Computed values

LiPbCl3 (space group R3c)
functional: DFT-r2SCAN
mean atomic volume: 24.6 Å³/atom

V2IrB2 (space group Cmmm)
functional: DFT-r2SCAN
mean atomic volume: 10.0 Å³/atom

Ga2SbSeBr (space group Pmn2_1, #31)
functional: DFT-HSE06
mean atomic volume: 31.7 Å³/atom

ordered W0.5Mo0.5S2 (space group P-6m2, #187)
functional: HSE06+D3
mean atomic volume: 18.2 Å³/atom

Sn2GaZnBa (space group I-4m2, #119)
functional: DFT-r2SCAN
mean atomic volume: 26.9 Å³/atom

Mg5Ca7Te4O24 (space group P-4, #81)
functional: DFT-r2SCAN
mean atomic volume: 11.6 Å³/atom

bismuthinite (Bi2S3) (space group Pnma)
functional: r2SCAN+rVV10
mean atomic volume: 25.1 Å³/atom
experiment: volume 24.91 Å³/atom (diffraction)

TaNCl (space group R-3m, #166)
functional: r2SCAN+rVV10
mean atomic volume: 16.0 Å³/atom